We ran PET-OMat-S (machine-learned potential) on Sn2Pd2CuAg3 in Amm2 and found that its V/N is 17.5 Å^3/atom.
We ran DFT-PBE on TaSi in Cmmm and found that its V/N is 15.9 Å^3/atom.
We ran DFT-r2SCAN on Zn2AuPd4Zr in R-3m (at 5 GPa) and found that its V/N is 15.3 Å^3/atom.
We ran WC on AuHf2 in I4/mmm and found that its V/N is 20.0 Å^3/atom. Experimentally, it has a volume of 20.19 Å³/atom (diffraction).